Crystal  Symmetry  Case  Theory  Volume [Å³/atom]  measured
cubic Ag  #225  P = 1.5 GPa  DFT-r2SCAN  17.0  Ag (Fm-3m) at ambient pressure: volume 17.06 Å³/atom (diffraction)
NbSiAs  P4/nmm  -3.6% biaxial strain in the (001) plane  DFT-PBEsol  15.0  unstrained NbSiAs (P4/nmm): volume 16.04 Å³/atom (diffraction)